DFT results

compound & symmetry & system & experimental value & method & result \\
\hline
Co$_{7}$Rh & P-6m2, #187 & (11-20) biaxial strain, ε = -1.2% & - & hybrid DFT (HSE06) & net moment 1.82 μB/atom \\
CuInSnS4 & Imma & - & CuInSnS4 (alloy, Fd-3m): band gap = 1.58 eV (80 K, photoluminescence) & DFT-PBEsol & theoretical band gap 0.44 eV \\
LiHfPtGa & F-43m & - & - & DFT-PBEsol & birefringence (extraordinary less ordinary index) 0.000 \\
SnGe & P2$_{1}$, #4 & - & - & SCAN & volume 25.8 Å³/atom \\
Al$_{4}$CuAg$_{2}$Ir & P3m1, #156 & biaxially strained by +1.5% in the (0001) plane, cell otherwise fixed & - & DFT-PBEsol & density of states within about 0.2 eV of the Fermi level 0.237 states/eV per atom; energy relative to the unstrained cell 6.447 meV/atom; mean in-plane stress, positive in tension 4.496 GPa \\
Ni$_{3}$Co$_{2}$ & Immm, #71 & - & - & PBEsol+DMFT & largest lasting moment of a d shell in the paramagnet 1.095 μB; largest instantaneous moment of a d shell 1.693 μB; mass enhancement of the quasiparticles 2.504 \\
CsScH2P2O8 & P21/c, #14 & +1.5% uniaxial strain along [100] & unstrained CsScH2P2O8 (P21/c): volume = 12.88 Å³/atom (295 K, diffraction) & DFT-PBEsol & volume 12.8 Å³/atom \\
Pt$_{3}$S$_{3}$TeSe$_{2}$ & Cm, #8 & (001) biaxial strain, ε = +0.8% & - & WC & density of states within about 0.2 eV of the Fermi level 0.164 states/eV per atom \\